[r2SCAN+D3] cubic HoPt₂ (Fd-3m): lattice parameter along the a axis = 7.578 Å [measured: a = 7.586 Å (diffraction)]
[r2SCAN+D3] monoclinic Ba₂ZnV₂O₈ (P2₁/c): lattice parameter along the a axis = 7.885 Å, b lattice parameter = 16.113 Å, unit-cell edge length c = 6.136 Å, ∠(a, c) = 90.46 °